{"compound": "titanium niobium oxide Ti₂NbO₃", "space_group": "P6̄2m, #189", "method": "DFT (r2SCAN)", "energy of formation [eV per atom]": -2.50}
{"compound": "cesium thallium nickel oxide Cs₂TlNiO₄", "space_group": "Aem2, #39", "method": "r²SCAN+U", "density [g/cm³]": 5.83, "energy above competing phases [meV/atom]": 60}
{"compound": "intermetallic MgTiCu₂", "space_group": "Fm3̄m, #225", "method": "DFT (r2SCAN)", "net moment [μB per atom]": 0.00}
{"compound": "copper beryllium gallium selenide CuBeGaSe₃", "space_group": "Cm, #8", "method": "hybrid DFT (HSE06)", "energy of formation [eV per atom]": -0.71}
{"compound": "AgBiP2S6", "space_group": "P-31c", "method": "r²SCAN+rVV10", "volume [Å³ per atom]": 23.0, "experiment": "AgBiP2S6 (P-1): volume = 21.67 Å³/atom (293 K, diffraction)"}
{"compound": "CoMn₂HF₅", "space_group": "P2/m, #10", "method": "r²SCAN+U", "volume [Å³ per atom]": 12.2}
{"compound": "Pa2U2Sb3", "space_group": "P-4m2", "method": "DFT-PBE", "largest atomic moment [μB]": 2.71, "magnetisation [T]": 0.00, "size of the spin polarisation at Fermi level [%]": 0.0, "lead of parallel spins over the best other order [meV per magnetic atom]": -21}
{"compound": "copper vanadium selenide CuV₃Se₅", "space_group": "P1, #1", "method": "r²SCAN+rVV10", "volume [Å³ per atom]": 23.5}
{"compound": "PbSi₂O₅", "space_group": "Pmn2₁, #31", "method": "DFT-PBE", "net moment [μB per atom]": 0.00}
{"compound": "Cr₃TeBr₄Cl₃", "space_group": "P3m1, #156", "method": "hybrid DFT (HSE06)", "calculated least direct gap [eV]": 2.73}
{"compound": "monoclinic CrI₃", "method": "r²SCAN+rVV10", "density [g/cm³]": 5.24, "energy above competing phases [meV/atom]": -199, "cohesive energy [eV/atom]": 2.67, "experiment": "CrI3 (phase not stated): density = 5.32 g/cm³ (298 K), cohesive energy = 2.39 eV per atom (heats of formation)"}
{"compound": "nickel molybdenum oxide NiMo₂O₆", "space_group": "Pbcn, #60", "method": "r²SCAN+U", "volume [Å³ per atom]": 10.9}
{"compound": "Ba(OH)I", "space_group": "Pnma", "method": "r²SCAN+rVV10", "density [g/cm³]": 4.75, "energy above competing phases [meV/atom]": -66, "cohesive energy [eV/atom]": 4.31}
{"compound": "silver aluminum chromium oxide Ag₂AlCrO₄", "space_group": "R3̄m, #166", "method": "r²SCAN+U", "energy of formation [eV per atom]": -1.95}
{"compound": "manganese chromium oxide Mn₃CrO₈", "space_group": "P1, #1", "method": "r²SCAN+U", "density [g/cm³]": 4.19}
{"compound": "LuCuSe2", "space_group": "P21/c", "method": "r²SCAN+D4", "net moment [μB per atom]": 0.00}
{"compound": "Co₂As₂O₅", "space_group": "C2, #5", "method": "r²SCAN+U", "volume [Å³ per atom]": 15.8}
{"compound": "Zn(OH)₂", "space_group": "P2₁2₁2₁, #19", "method": "DFT (r2SCAN)", "volume [Å³ per atom]": 10.5, "experiment": "volume = 10.72 Å³/atom (298 K, diffraction)"}
{"compound": "ScHS", "space_group": "P-6m2", "method": "HSEsol", "volume [Å³ per atom]": 12.0}
{"compound": "Rb2BaCl4", "space_group": "I4/mmm", "method": "r²SCAN+rVV10", "energy of formation [eV per atom]": -2.43}
{"compound": "cesium palladium fluoride CsPd₂F₅", "space_group": "Imma, #74", "method": "r²SCAN+rVV10", "net moment [μB per atom]": 0.00}
{"compound": "Hf2BN", "space_group": "Fd-3m", "method": "the learned potential PET-MAD (at r²SCAN's structures)", "formation energy by a learned potential [eV per atom]": -1.284, "height by a learned potential above the mixture, or above the other try [meV per atom]": 96, "pressure by a learned potential at DFT's cell [GPa]": 1}
{"compound": "cerium nickel silicide CeNi₃Si₂", "space_group": "Cmmm, #65", "method": "DFT (r2SCAN)", "net moment [μB per atom]": 0.00}
{"compound": "hollandite KRu₄O₈", "method": "PBEsol+DMFT at 600 K, paramagnetic", "mass enhancement by DMFT": 1.8, "electronic heat capacity coefficient γ by DMFT, per formula unit [mJ/(mol K²)]": 40.5, "largest instantaneous local moment along one axis by DMFT [μB]": 1.65, "paramagnet's largest lasting local moment along one axis by DMFT [μB]": 0.7, "paramagnet's gap by DMFT [eV]": 0.0}